| Crystal | Space group | expt. | Method | Result |
|---|---|---|---|---|
| orthorhombic Cr2Se4Sr | Imma, No. 74 | - | r2SCAN | calculated Eg^dir 0.99 eV |
| trigonal CuH6LaSr | P3m1, No. 156 | - | r2SCANh | calculated Eg^dir 1.77 eV; density 4.99 g cm⁻³; energy relative to competing phases 81 meV atom⁻¹ |
| TeO2 | P-421m | TeO2 (alpha-TeO2 (paratellurite), P41212): smallest direct gap 3.79 eV (powder, diffuse reflectance spectroscopy) | r2SCAN+D4 | calculated Eg^dir 4.21 eV |
| trigonal lithium gallate | P3_121, No. 152 | LiGaO2 (Pna21): band gap 5.6 eV (powder, optical band gap) | HSE06 | calculated Eg^dir 4.93 eV |